First-principles data

| compound | space group | system | method | result | observed |
|---|---|---|---|---|---|
| K2ZrMoO6 | P4/mmm | at 4 GPa | r2SCAN | mean atomic volume 13.0 Å³ per atom | - |
| WSeTe | - | 2D sheet, under an in-plane biaxial strain of -2.4% | r²SCAN+rVV10 | valence band maximum below the vacuum level 4.93 eV | - |
| SrTiO3 | P4mm | - | PBEsol | mean atomic volume 11.8 Å³ per atom | SrTiO3 (Pm-3m): volume 11.91 Å³/atom (diffraction) |
| CdMg₂Ge₃O₆ | Cm, no. 8 | under an applied pressure of 9 GPa | HSE06@PBE | calculated E_gap 1.50 eV | - |
| kalsilite (AlKSiO₄) | P6₃, no. 173 | - | r2SCAN | reciprocal of the direction-averaged inverse hole effective mass 1.999 mₑ | - |
| Mo₄Te₃ | R-3m, no. 166 | +1.6% (0001) biaxial strain | WC | DOS within ~0.2 eV of EF 0.727 states/eV per atom | - |
| AlIn5N6 | P-6m2 | - | PBE+D3(BJ) | mean atomic volume 15.4 Å³ per atom | - |
| SnGeHf₂O₈ | Cmm2, no. 35 | under an applied pressure of 2 GPa | PBE0 | calculated E_gap 4.83 eV | - |
| InTaS2Se2 | Pm | +0.5% biaxial strain in the (100) plane | PBE+D3(BJ) | longest Ta bond length in the first coordination shell 2.690 angstrom; strain perpendicular to the (100) plane -0.125 % | - |
| Ti3HfCP3 | R3m | -1.5% uniaxial strain along [0001] | PET-OMat-S (machine-learned potential) | mean atomic volume 14.6 Å³ per atom | - |
| Sc2V2PtCu | P4/mmm | - | r²SCAN+rVV10 | DOS within ~0.2 eV of EF 0.822 states/eV per atom | - |
| SnGe₄Se₃Te₂ | R3m, no. 160 | - | mBJ | effective mass of electrons 0.40 mₑ | - |